orthorhombic Y2HfO5 (Pnma) by DFT (r2SCAN) -> strongest infrared line wavenumber 320 1/cm, intensity of the strongest IR band 953 km/mol, sum of IR intensities 7645 km/mol, highest polar longitudinal optical phonon frequency 771 1/cm
phenakite (beryllium silicate) by DFT (r2SCAN) -> volume 8.8 Å³/atom [expt.: volume 8.82 Å³/atom (diffraction)]
rhombohedral Sc3IrO6 (R-3) by DFT (r2SCAN) -> nearest-neighbour Ir–O distance 2.05 angstrom, nearest-neighbour Sc–O distance 2.06 angstrom
cubic barium zinc tungstate (Fm-3m), electrons in the conduction band by HSE06 + SOC -> Seebeck coefficient at 600 K and a carrier concentration of 1e+18 cm⁻³ -745 μV/K, Seebeck coefficient at 600 K and a carrier concentration of 1e+19 cm⁻³ -546 μV/K, Seebeck coefficient at 600 K and a carrier concentration of 1e+20 cm⁻³ -349 μV/K, Seebeck coefficient at 600 K and a carrier concentration of 1e+21 cm⁻³ -161 μV/K
BaMn(PO4)2 (C2/m), at 300 K by r²SCAN+U -> cutoff frequency for 50% of the phonon heat transport in 100 nm grains 130 1/cm, cutoff frequency for 90% of the phonon heat transport in 100 nm grains 402 1/cm
hexagonal Ba3NiSb2O9 (P6_3/mmc) by r²SCAN+U -> rms vibrational amplitude of oxygen in the c direction at 298 K 0.097 angstrom, root-mean-square displacement of oxygen perpendicular to the c axis at 298 K 0.098 angstrom
CaPdF5 (Immm) by r²SCAN and HSE06 (remark: has imaginary modes) -> high-frequency dielectric constant 3.11, refractive index n 1.76, Δn 0.548, sub-gap reflectivity R 0.076, electronic polarisability 10.7 Å³ per formula unit, highest polar longitudinal optical phonon frequency 678 1/cm
K2ZnTe2 (Ibam), holes by r²SCAN + SOC -> max. power factor/τ (T = 300 K) 7.2 ×10¹⁰ W/(m K² s), max. power factor/τ (T = 600 K) 16 ×10¹⁰ W/(m K² s), max. power factor/τ (T = 900 K) 18 ×10¹⁰ W/(m K² s)